| Compound | Symmetry | Theory | Cell volume per atom [Å^3/atom] | expt. |
|---|---|---|---|---|
| Ti2MoFe6 | R-3m | GGA-PBEsol | 11.9 | - |
| 1T-titanium(IV) selenide | - | r2SCAN+rVV10 | 22.1 | volume = 21.60 Å³/atom (diffraction) |
| NaAuHfO3 | C2/m | r²SCAN | 13.9 | - |
| LaHg2 | P6/mmm | r²SCAN | 26.5 | volume = 25.83 Å³/atom (diffraction) |
| CaCoCrWSe6 | P-1 | r²SCAN | 22.7 | - |
| Sn2MoO7 | P1 | r2SCAN+rVV10 | 12.0 | - |
| Co2Ni6Cu2H5 | P-3m1 | r²SCAN | 7.9 | - |
| Ga4Si | I41/a | r²SCAN | 18.8 | - |
| Cu4TaO4 | P2 | r²SCAN | 12.9 | - |
| MgBe3O4 | Pna21 | HSE | 7.8 | - |
| NbGe5 | P-1 | r²SCAN | 19.6 | - |
| CuMgNi2O4 | I4/mcm | HSE | 9.2 | - |
| HfSn2O6 | P42/mnm | r2SCAN+rVV10 | 12.2 | - |
| Cs2CaCl4 | I4/mmm | r2SCAN0 | 35.6 | - |
| Be37Si5P26 | C222 | r²SCAN | 13.7 | - |
| AuInMoS4 | Pca21 | r2SCAN+rVV10 | 20.9 | - |